PET-OMat-S (machine-learned potential) run on Al2Sc3N5 in Immm finished: Debye temperature from elastic constants = 895.5 K
PBEsol run on L12 MnPt3 in Pm-3m, (111) surface, 11.2 Å film (remark: doubtful) finished: density of states N(E) averaged over approximately EF ± 0.2 eV = 0.927 states/eV per atom
r2SCAN run on ZrHfLaNaO6 in Cm finished: ΔHf = -3.57 eV atom⁻¹
PBE run on AlGaO3, (0001)-cut slab, approx. thickness 9 Å, Y instead of the outermost Ga finished: E_vac − E_VBM = 2.24 eV
PBE+D3 run on Al2NP in P3m1, (11-20) surface, 5.2 Å film finished: E_vac − E_VBM = 5.39 eV
PBE run on NiCoRuSi6 in Imm2, (1 0 0)-oriented surface, slab thickness = 3.8 Å finished: density of states N(E) averaged over approximately EF ± 0.2 eV = 0.498 states/eV per atom
MACE-MPA-0 (machine-learned potential) run on MoW2Nb3 in P3m1, (11-20)-oriented surface, slab thickness = 4.6 Å finished: surface energy per unit area = 2.43 J/m²
PET-OMat-S (machine-learned potential) run on AuLiO in I4/mmm, (1 0 0)-oriented surface, slab thickness = 4.6 Å finished: surface energy per unit area = 1.46 J/m²
LDA run on Sn3Ge2 in Cm, neutral Sn-site vacancy (site 2 of 6), 30-atom supercell, Ge-rich conditions (remark: doubtful: it includes the strain energy of another functional's geometry) finished: formation enthalpy = 1.37 eV
HSE06@PBE run on tetragonal yttrium oxychloride in P4/nmm, Zr-for-Y substitution, 1/8 substitution finished: computed largest eigenvalue gap in the neighborhood of the Fermi level = 4.774 eV, computed ε(lowest unoccupied) − ε(highest occupied) = 1.754 eV, total magnetization of the cell = 1 μ_B, largest local spin magnetic moment μ_spin = 0.537 μ_B
revPBE+D3(BJ) run on LaSrI4, (001)-cut slab, thickness: approx. 9 Å finished: density of states N(E) averaged over approximately EF ± 0.2 eV = 0.635 states/eV per atom
PBEsol run on ZrSiTe (zirconium silicon telluride) in P4/nmm, (1 0 0)-oriented surface, slab thickness = 3.7 Å finished: computed energy gap = 0.00 eV
LDA run on VNbC in P3m1 finished: density of states N(E) averaged over approximately EF ± 0.2 eV = 0.613 states/eV per atom, average Fermi velocity = 2.380 10⁵ m/s
HSE06@PBE run on ZrGeTe4 in Cmc21, (1 1 0)-oriented surface, slab thickness = 11.5 Å finished: computed energy gap = 1.11 eV; vs measured: bulk ZrGeTe4 (Cmc21): band gap = 0.5 eV (photoresponse onset)
rev-vdW-DF2 run on PtSnSSe3 in C2/m, ultrathin sheet, 2 layers thick finished: mean nearest-neighbor separation = 2.513 Å, vertical height h between the lowest and highest atoms = 8.910 Å, mean interlayer spacing ⟨d⟩ = 5.778 Å
AM05 run on delta-titanium hydride, (1 1 0)-oriented surface, slab thickness = 4.6 Å finished: work function Φ = 2.84 eV